Simulation summary

According to PBE, PdPtZn2 in P4/mmm has an electronic density of states near the Fermi level (within about 0.2 eV) of 0.321 states/eV per atom and a ⟨v_F⟩ of 7.780 10⁵ m/s.

At the r2SCAN level, monoclinic HfO2 in P21/c (+2.4% uniaxial strain along [010]) shows a hole conductivity effective mass (directional harmonic mean) of 3.088 m₀.

According to HSE06@PBE, GeSi2O6 in C222 ((001) biaxial strain, ε = +0.5%) has a calculated bandgap energy of 6.71 eV.

According to GW (G₀W₀@PBEsol), Sc2AlN3 in P-3m1 (ε_[0001] = +2.4%, uniaxial) has a calculated bandgap energy of 1.54 eV.

According to PET-OMat-S (machine-learned potential), Mg2PCl in P-4m2 has a lowest q = 0 optical phonon frequency ν_opt (minus sign if imaginary) of -121.3 cm⁻¹.

At the LDA level, MnTe in P63/mmc shows an E_form of 0.11 eV per atom. When it is measured, the formation enthalpy is -109 kJ/mol (at 298 K, from electromotive forces at 300–450 K).

At the PBE level, InGaO3 in R3c shows a volume per atom of 11.5 A^3/atom. Measurements on InGaO3 (P63/mmc) find a volume of 11.42 Å³/atom (diffraction).

At the PET-OMAD-S+D3(BJ) (machine-learned potential) level, AgTaS3 in R3c shows a G_H of 13.38 GPa, an E_Hill of 38.39 GPa, an elastic modulus C11 of 122.8 GPa, an elastic modulus C12 of 106.0 GPa, an elastic modulus C13 of 78.74 GPa and an elastic modulus C33 of 117.0 GPa.

According to PBEsol, RuCoNiSi6 in P3m1 (at a pressure of 15 GPa) has a calculated bandgap energy of 0.00 eV.

At the LDA level, zinc blende SnC in F-43m shows a volume per atom of 15.5 A^3/atom.

According to rigid-ion Morse (force field), MgZn3O4 in Amm2 (ε_[100] = +2%, uniaxial) has a volume per atom of 12.2 A^3/atom.

At the PBEsol level, Sr2ZrRuO6 in P4/mmm (remark: doubtful) shows a total magnetic moment per atom of 0.05 μB/atom.